SrAs₂O₆ in P-31m, #162, on the lattice of CaAs2O6 by DFT-PBE => bulk modulus 153 GPa
SnNbO3 in Pm-3m by MACE-MPA-0 (machine-learned potential) => bulk modulus 191 GPa
Bi₂RuFeO₆ in R3, #146 by MACE-MPA-0 (machine-learned potential) => bulk modulus 104 GPa
AuScTe₂ in R3m, #160 by DFT-PBE => bulk modulus 11 GPa
HfS2 in P-3m1, on the lattice of HfSe2 by DFT (LDA) => bulk modulus 16 GPa; vs experiment: unstrained HfS2 (P-3m1): bulk modulus 31.9 GPa
zinc-blende GaP in F-43m by LAK => bulk modulus 80 GPa; vs experiment: bulk modulus 89 GPa (cubic)
aluminum nitride by DFT (r2SCAN) => bulk modulus 212 GPa; vs experiment: bulk modulus 207.9 GPa (hexagonal)
aluminium niobate in Cmmm, #65 by SevenNet-l3i5 (machine-learned potential) => bulk modulus 203 GPa
thallous chloride in Fm-3m, #225 by rSCAN => bulk modulus 23 GPa; vs experiment: TlCl (Pm-3m): bulk modulus 23.6 GPa
Li2TaAsO6 in R3 by MACE-MPA-0 (machine-learned potential) => bulk modulus 147 GPa
Pt₅Ni₃ in Cmm2, #35 by MEAM (force field) => bulk modulus 247 GPa
rock-salt hafnium mononitride in Fm-3m, #225 by revPBE => bulk modulus 261 GPa; vs experiment: bulk modulus 306 GPa (rock salt, from single-crystal elastic constants)
Cs2FI in P4/mbm by SevenNet-0 (machine-learned potential) => bulk modulus 16 GPa
δ-zirconium dihydride by MACE-MPA-0 (machine-learned potential) (remark: doubtful: the cell is unstable against strain in DFT) => bulk modulus 157 GPa; vs experiment: ZrH2 (body-centred tetragonal, I4/mmm): bulk modulus 119 GPa (powder, synchrotron X-ray diffraction in diamond anvil cell)
hexagonal K3Bi in P63/mmc by DFT (LDA) => bulk modulus 13 GPa
scandium antimonide in Fm-3m, #225, on the lattice of ScSe by MACE-MPA-0 (machine-learned potential) => bulk modulus 153 GPa
WMoO₄ in P-6m2, #187 by optB88-vdW => bulk modulus 120 GPa
potassium arsenide in P6₃/mmc, #194 by DFT-PBEsol => bulk modulus 14 GPa
AlSb in F-43m by RPBE+D3 => bulk modulus 53 GPa; vs experiment: bulk modulus 58.2 GPa
BeCd₃Se₂Te₂ in P3m1, #156 by SevenNet-0 (machine-learned potential) (remark: doubtful: the cell is unstable against strain in DFT) => bulk modulus 39 GPa
ruthenium oxide in Pa-3, #205 by vdW-DF-C09 => bulk modulus 318 GPa; vs experiment: bulk modulus 399 GPa (cubic Pa-3)
YInO3 in R3c by DFT-PBEsol => bulk modulus 150 GPa
SnGeSi6 in R3m by DFT (LDA) => bulk modulus 83 GPa
Fe₃Co₄Ni₅ in P2/m, #10 by MACE-MPA-0 (machine-learned potential) => bulk modulus 189 GPa
Ga₂AlAs₂Bi in I-4m2, #119 by DFT-PBE => bulk modulus 52 GPa
Cd₂TiSiO₆ in Fm-3m, #225 by r²SCAN+D3(BJ) => bulk modulus 235 GPa
MoSn3S8 in R-3m by PET-MAD-S 1.6 (machine-learned potential) => bulk modulus 41 GPa
gallium antimonide by PBE+D3(BJ) => bulk modulus 51 GPa; vs experiment: bulk modulus 56.1 GPa (4-coordinated)
Sr₂ScNbO₆ in P4/mmm, #123 by DFT-PBE => bulk modulus 148 GPa
TiSiN2O in Cm by MACE-MPA-0 (machine-learned potential) => bulk modulus 97 GPa
CdAlInTe4 in I-4 by PET-MAD-S 1.6 (machine-learned potential) => bulk modulus 27 GPa
Al₂NP in R3m, #160 by DFT-PBEsol => bulk modulus 113 GPa